1. AlYS₃ [#155]: LAK calculated energy gap 2.44 eV
2. CoPt3GeSi3 [Pm], +1.5% uniaxial strain along [100]: DFT (PBE) lattice constant a 5.586 Å, length of lattice vector b 3.536 Å, c-axis lattice parameter 5.997 Å, ρ 11.23 g/cm³, mean nearest-neighbour distance 2.403 Å, shortest Ge nearest-neighbour distance 2.445 Å
3. AgK₅Se₃ [#189]: MS2 calculated energy gap 1.33 eV
4. Bi₃Sr₅ [#193], uniaxial strain ε = +0.75% along [11̄00]: DFT (PBEsol) cell volume per atom 37.4 Å³/atom
5. Pb₃C₂Ge [#44]: MACE-MPA-0 (machine-learned potential) cell volume per atom 22.3 Å³/atom
6. monoclinic HfO2 [P21/c], -1% biaxial strain in the (001) plane: DFT (PBE) strain energy per atom 3.106 meV per atom, average in-plane stress (tensile positive) -4.057 GPa
7. L12 PtFe₃ [#221], under 12 GPa: RPBE mean density of states in a window of roughly ±0.2 eV centred on E_F 1.051 states/eV per atom, DOS spin polarization near E_F -59.04 %, largest single-site spin moment (m_max) 2.673 μB; vs measured: PtFe3 (Pm-3m) at ambient pressure: ordered moment = 2.7 μB (for Fe)
8. Cu₂NiMo₂Ru₃ [#21], cell parameters taken from Ru₃Co₂NiCu₂: DFT (PBEsol) mean nearest-neighbour distance 2.524 Å, average nearest-neighbor distance at the 12-coordinate Mo site 2.552 Å
9. Mo7RuN8 [P-3m1], -1% biaxial strain in the (0001) plane: PET-OMAD-S (machine-learned potential) strain energy per atom 3.580 meV per atom, average in-plane stress (tensile positive) -5.946 GPa
10. PHF₂ [#19], -1.5% (001) biaxial strain: rev-vdW-DF2 (remark: doubtful) hole effective mass (harmonic mean over directions) 1.435 mₑ
11. ZrTi3Si3Ge [Pm], -1.5% biaxial strain in the (001) plane: DFT (PBEsol) maximum first-shell bond length around zirconium 2.908 Å, strain perpendicular to the (001) plane 1.466 %
12. BiAuTeSe [#160]: revPBE cell volume per atom 27.6 Å³/atom
13. Hf5CN4 [I4/m]: DFT (PBE) total DOS at the Fermi energy 0.248 states/eV per atom
14. Ga5Al3N8 [P3m1]: DFT (PBEsol) cell volume per atom 11.0 Å³/atom
15. silica (SiO₂) [#40], -1% (100) biaxial strain: MACE-MPA-0 (machine-learned potential) cell volume per atom 15.6 Å³/atom; vs measured: unstrained SiO2 (P3121): volume = 12.56 Å³/atom (diffraction)
16. MoW [#166]: DFT (PBE) cell volume per atom 16.4 Å³/atom